| compound | space group | experimental value | theory | mean atomic volume [A^3/atom] |
|---|---|---|---|---|
| Mn3Al5 | I4/mmm | - | DFT-r2SCAN | 14 |
| Pd₅Mn | P-62m, No. 189 | - | DFT-r2SCAN | 15 |
| NiNbB₃ | Cmcm, No. 63 | - | DFT-r2SCAN | 9 |
| TiY₄N₄ | I4/m, No. 87 | - | DFT-r2SCAN | 15 |
| Sn₃Bi₂Se₆ | R-3m, No. 166 | - | r²SCAN+rVV10 | 28 |
| GaZr6N3 | P21/m | - | DFT-r2SCAN | 16 |
| Yb₂Te₅O₁₃ | P-1, No. 2 | volume 15.00 Å³/atom (diffraction) | r²SCAN+D4 | 15 |
| BaCaTi2O6 | Amm2 | - | DFT-r2SCAN | 13 |
| Al₁₂Pd₇La₂ | P-6, No. 174 | - | DFT-r2SCAN | 17 |
| Cu₁₅La₁₆NaSb₃₂ | I-42m, No. 121 | - | r²SCAN+rVV10 | 25 |
| HfW2O8 | C2/c | - | DFT-HSE06 | 13 |
| Sc₃LiO₄ | Pm-3m, No. 221 | - | DFT-r2SCAN | 10 |
| Co₄MgScB₄ | Cmmm, No. 65 | - | DFT-r2SCAN | 10 |
| NbPtSi | Pnma | volume 15.00 Å³/atom (diffraction) | DFT-r2SCAN | 15 |
| AlPd₂Ca₂ | C2/c, No. 15 | - | DFT-r2SCAN | 22 |
| V₅Ba₅O₁₄ | Cm, No. 8 | - | r²SCAN+rVV10 | 14 |
| PtSc₂Si | P2₁/m, No. 11 | - | DFT-r2SCAN | 19 |
| Ti₃GeN₂ | P6₃/mmc, No. 194 | - | DFT-r2SCAN | 12 |
| Ca2Cu3Ge5 | Ibam | - | DFT-r2SCAN | 18 |
| ZnNb₅Sb₂ | I4/mcm, No. 140 | - | DFT-r2SCAN | 18 |
| Cu2CdSiTeS3 | Cm | - | r²SCAN+rVV10 | 21 |
| Sc₄C₂As | Cmcm, No. 63 | - | DFT-PBEsol | 16 |
| BaBi2 | Cmcm | - | r²SCAN+rVV10 | 37 |
| PbBi16Mg7O48 | Fmmm | - | r²SCANh | 13 |